DFT results

With r2SCAN, we obtain for BeHg₃Te₃S [R3m] an average volume per atom of 29.4 A^3/atom.

Calculations on Sc₆Sn₂C [Fm3̄m] with LDA yield an average volume per atom of 19.2 A^3/atom.

Calculations on Ag₃PS₄ [Pmn2₁] with HSE06 yield an average volume per atom of 22.0 A^3/atom. In experiments on it, the volume is 21.32 Å³/atom (diffraction).

With HSE06, we obtain for LuZr4 [I4/m] an average volume per atom of 24.4 A^3/atom.

Calculations on TaRuCoZn [F4̄3m] with r2SCAN yield an average volume per atom of 13.6 A^3/atom.

Calculations on Zr₃Ti₃Ge₂As [P6̄2m] ((0001) in-plane biaxial strain of +1%) with r2SCAN+D3(BJ) yield an average volume per atom of 17.8 A^3/atom.

With r2SCAN, we obtain for Lu₂C [P3̄m1] an average volume per atom of 20.8 A^3/atom.

With PBEsol, we obtain for LuCo₂Ge₂ [I4/mmm] an average volume per atom of 14.8 A^3/atom.